First-principles data

formula  space group  method  result  lab value
Y2CdGe2  P4/mbm  r²SCAN  average linear thermal expansivity at room temperature 13.7 ppm/K; mean coefficient of linear thermal expansion from 300 to 1000 K 14.0 ppm/K; coefficient of thermal expansion at room temperature in the full quasiharmonic approximation 14.8 ppm/K; thermodynamic Gruneisen parameter (300 K) 1.80; thermal pressure coefficient γ_V at room temperature 3.2 MPa/K; zero-point lattice expansion ΔV/V 0.40 % of volume  -
In4As3P  P-43m  r2SCAN+rVV10  average linear thermal expansivity at room temperature 4.9 ppm/K; mean coefficient of linear thermal expansion from 300 to 1000 K 5.4 ppm/K; coefficient of thermal expansion at room temperature in the full quasiharmonic approximation 5.1 ppm/K; thermodynamic Gruneisen parameter (300 K) 0.65; thermal pressure coefficient γ_V at room temperature 0.92 MPa/K; zero-point lattice expansion ΔV/V 0.32 % of volume  -
MgPt5As  P4/mmm  r²SCAN  average linear thermal expansivity at room temperature 9.8 ppm/K; mean coefficient of linear thermal expansion from 300 to 1000 K 10.2 ppm/K; coefficient of thermal expansion at room temperature in the full quasiharmonic approximation 10.5 ppm/K; thermodynamic Gruneisen parameter (300 K) 2.33; thermal pressure coefficient γ_V at room temperature 5.8 MPa/K; zero-point lattice expansion ΔV/V 0.32 % of volume  -
cation-ordered rock-salt Li3NbO4  -  r²SCAN  average linear thermal expansivity at room temperature 19.4 ppm/K; coefficient of thermal expansion at room temperature in the full quasiharmonic approximation 22.0 ppm/K; thermodynamic Gruneisen parameter (300 K) 1.70; thermal pressure coefficient γ_V at room temperature 5.7 MPa/K; zero-point lattice expansion ΔV/V 1.60 % of volume; average atomic volume at room temperature 9.49 Å^3/atom  volume 9.30 Å³/atom (295 K, diffraction)
hexagonal Ge2Sb2Te5  -  r2SCAN+rVV10  average linear thermal expansivity at room temperature 17.2 ppm/K; coefficient of thermal expansion at room temperature in the full quasiharmonic approximation 21.0 ppm/K; electronic contribution to the CTE -0.1 ppm/K; thermodynamic Gruneisen parameter (300 K) 1.12; thermal pressure coefficient γ_V at room temperature 1.5 MPa/K; zero-point lattice expansion ΔV/V 0.29 % of volume  Ge2Sb2Te5 (phase not stated): linear thermal expansion coefficient 23.5 10⁻⁶/K (300 to 900 K)
L12 MnPt3  -  r²SCAN  average linear thermal expansivity at room temperature 9.9 ppm/K; mean coefficient of linear thermal expansion from 300 to 1000 K 10.4 ppm/K; coefficient of thermal expansion at room temperature in the full quasiharmonic approximation 10.6 ppm/K; electronic contribution to the CTE 0.2 ppm/K; thermodynamic Gruneisen parameter (300 K) 2.45; thermal pressure coefficient γ_V at room temperature 6.6 MPa/K  -
Ba3CaRu2O9  P-3m1  r²SCAN  average linear thermal expansivity at room temperature 10.3 ppm/K; mean coefficient of linear thermal expansion from 300 to 1000 K 11.6 ppm/K; coefficient of thermal expansion at room temperature in the full quasiharmonic approximation 10.9 ppm/K; thermodynamic Gruneisen parameter (300 K) 1.64; thermal pressure coefficient γ_V at room temperature 3.9 MPa/K; zero-point lattice expansion ΔV/V 0.71 % of volume  -
yttrium aluminum garnet (Y3Al5O12)  -  r²SCAN  average linear thermal expansivity at room temperature 6.5 ppm/K; mean coefficient of linear thermal expansion from 300 to 1000 K 8.1 ppm/K; coefficient of thermal expansion at room temperature in the full quasiharmonic approximation 6.7 ppm/K; thermodynamic Gruneisen parameter (300 K) 1.34; thermal pressure coefficient γ_V at room temperature 3.6 MPa/K; zero-point lattice expansion ΔV/V 0.78 % of volume  linear thermal expansion coefficient 7 10⁻⁶/K (garnet), Grüneisen parameter 1.3 (bcc, high-temperature value, thermal expansion)
wurtzite BP  P63mc  r²SCAN  average linear thermal expansivity at room temperature 3.1 ppm/K; mean coefficient of linear thermal expansion from 300 to 1000 K 5.1 ppm/K; coefficient of thermal expansion at room temperature in the full quasiharmonic approximation 3.1 ppm/K; thermodynamic Gruneisen parameter (300 K) 0.75; thermal pressure coefficient γ_V at room temperature 1.5 MPa/K; zero-point lattice expansion ΔV/V 0.86 % of volume  BP (zincblende, F-43m): linear thermal expansion coefficient 3.65 10⁻⁶/K
orthorhombic perovskite SrHfO3  Pnma  r²SCAN  average linear thermal expansivity at room temperature 7.9 ppm/K; mean coefficient of linear thermal expansion from 300 to 1000 K 8.9 ppm/K; coefficient of thermal expansion at room temperature in the full quasiharmonic approximation 8.2 ppm/K; thermodynamic Gruneisen parameter (300 K) 1.55; thermal pressure coefficient γ_V at room temperature 3.9 MPa/K; zero-point lattice expansion ΔV/V 0.57 % of volume  linear thermal expansion coefficient 11.3 10⁻⁶/K (perovskite, polycrystal, 300 to 1200 K)
ScGa7N8  Cm  r²SCAN  average linear thermal expansivity at room temperature 3.9 ppm/K; mean coefficient of linear thermal expansion from 300 to 1000 K 5.4 ppm/K; coefficient of thermal expansion at room temperature in the full quasiharmonic approximation 3.9 ppm/K; thermodynamic Gruneisen parameter (300 K) 0.85; thermal pressure coefficient γ_V at room temperature 2.1 MPa/K; zero-point lattice expansion ΔV/V 0.69 % of volume  -
Y2SiO5  P2_1/c  r²SCAN  average linear thermal expansivity at room temperature 6.7 ppm/K; mean coefficient of linear thermal expansion from 300 to 1000 K 7.9 ppm/K; coefficient of thermal expansion at room temperature in the full quasiharmonic approximation 6.9 ppm/K; thermodynamic Gruneisen parameter (300 K) 1.23; thermal pressure coefficient γ_V at room temperature 2.9 MPa/K; zero-point lattice expansion ΔV/V 0.66 % of volume  Y2SiO5 (C2/c): linear thermal expansion coefficient 8 10⁻⁶/K (approximate value)